DFT results

With DFT-LDA, we obtain for Sn2Ge3Se2TeS2 in Cm (remark: doubtful: it includes the strain energy of another functional's geometry) an enthalpy of mixing ΔH_mix from the Cm end members Sn2Ge3Se2Te3 and Sn2Ge3Se2S3 of 5.721 meV atom⁻¹.
With GGA-PBEsol, we obtain for chalcopyrite magnesium silicon nitride ((001) in-plane biaxial strain of +1%) a cell volume per atom of 10.7 Å³/atom.
Calculations on BaAg2Sn in No. 166 with SevenNet-0 (machine-learned potential) yield a stiffness matrix element C44 of 12.55 GPa, a Poisson's ratio (Voigt–Reuss–Hill average) of 0.336, an isotropic aggregate V_P of 2.837 km s⁻¹, a polycrystalline transverse sound velocity of 1.411 km s⁻¹ and a Θ_D (elastic) of 153.3 K.
With BLYP+D3, we obtain for antifluorite dicalcium stannide (under uniaxial strain of -1% in the [001] direction) an E(ε) − E(0) of 0.583 meV atom⁻¹ and a uniaxial stress (tension positive) of -0.550 GPa.
Calculations on Fe4Al3Si in No. 123 with HSE (remark: doubtful: it relaxed to a cell whose proportions differ from the given one's by over 8%) yield a frequency of the lowest Γ-point optical mode (negative values denote imaginary frequencies) of 105.6 1/cm.
Calculations on orthorhombic tridymite (SiO2) in C2221 (-0.8% uniaxial strain along [100]) with HSE yield a calculated bandgap energy of 7.41 eV. Experiment gives unstrained SiO2 (quartz, P3121) a band gap of 9.0 eV (approximate).
With evGW0@r²SCAN, we obtain for FeRu3Ga12 in No. 38 ((001) in-plane biaxial strain of +1.2%) a calculated E_g^dir of 0.444 eV.
With r²SCAN, we obtain for BaSn3Pd in I4mm a ρ × λ parallel to the c axis of 26.06 10⁻¹⁶ Ω m².
With r²SCAN+rVV10, we obtain for HfNbS2Te2 in No. 156 a frequency of the lowest Γ-point optical mode (negative values denote imaginary frequencies) of 16.93 1/cm.
With MS0, we obtain for calcite CaCO3 in R-3c a cell volume per atom of 12.5 Å³/atom. Experimentally, it has a volume of 12.27 Å³/atom (diffraction).
With GGA-PBEsol, we obtain for η-AuSn4 in No. 68 (under uniaxial strain of -1.5% in the [100] direction) an electronic density of states near the Fermi level (within about 0.2 eV) of 0.428 states/eV per atom and a uniaxial stress (tension positive) of -1.000 GPa.
With GGA-PBEsol, we obtain for Mg2CdO3 in No. 164 (at 4 gigapascals) a frequency of the lowest Γ-point optical mode (negative values denote imaginary frequencies) of 131.4 1/cm, an average κ_L at 300 K of 11.14 W/(m·K), an in-plane (⊥ c) lattice thermal conductivity at 300 K of 12.35 W/(m·K) and a direction-averaged lattice contribution to the thermal conductivity at 300 K with every element isotopically pure of 11.53 W/(m·K).
Calculations on ordered Sn0.75Si0.25O2 in No. 148 with PET-OMat-S (machine-learned potential) yield an incompressibility of 216 GPa.
With optB86b-vdW, we obtain for RePt2 in No. 63 an electronic density of states near the Fermi level (within about 0.2 eV) of 0.695 states/eV per atom.
With PET-OMAD-S (machine-learned potential), we obtain for PdMgSn in No. 216 a cell volume per atom of 20.6 Å³/atom.
Calculations on ordered Na0.5Li0.5ZnI3 in No. 8 with r²SCAN (remark: without LO-TO splitting) yield a maximum zone-center phonon frequency (no LO-TO splitting) of 214 1/cm.
With GGA-PBEsol, we obtain for Sr2BeSb2 in No. 36 an incompressibility of 35 GPa.
With HISS, we obtain for AcLuS3 in No. 63 (remark: without LO-TO splitting) a maximum zone-center phonon frequency (no LO-TO splitting) of 360 1/cm.
Calculations on TiNb2AlC3 in R3m with OFR2 (remark: doubtful: it includes the strain energy of another functional's geometry) yield a formation enthalpy of -0.43 eV per atom.
With vdW-DF-cx, we obtain for Ti3InB4 in No. 47 (remark: doubtful: it includes the strain energy of another functional's geometry) a formation enthalpy of -0.81 eV per atom.
With PET-OMAD-S (machine-learned potential), we obtain for φ-AgIn2 a cell volume per atom of 21.7 Å³/atom. In experiments on AgIn2 (I4/mcm), the volume is 22.17 Å³/atom (diffraction).
Calculations on cubic lanthanum oxide fluoride in No. 216 with optB88-vdW (remark: without LO-TO splitting) yield a maximum zone-center phonon frequency (no LO-TO splitting) of 358 1/cm.
With rev-vdW-DF2, we obtain for YTeI in No. 59 a Hill-averaged shear modulus G_H of 14.22 GPa, an aggregate Young's modulus Y (VRH) of 34.99 GPa and a Poisson's ratio (Voigt–Reuss–Hill average) of 0.230.
With MS0, we obtain for Cu3Co4Ge2 in No. 164 a net magnetization of 0.53 Bohr magnetons per atom.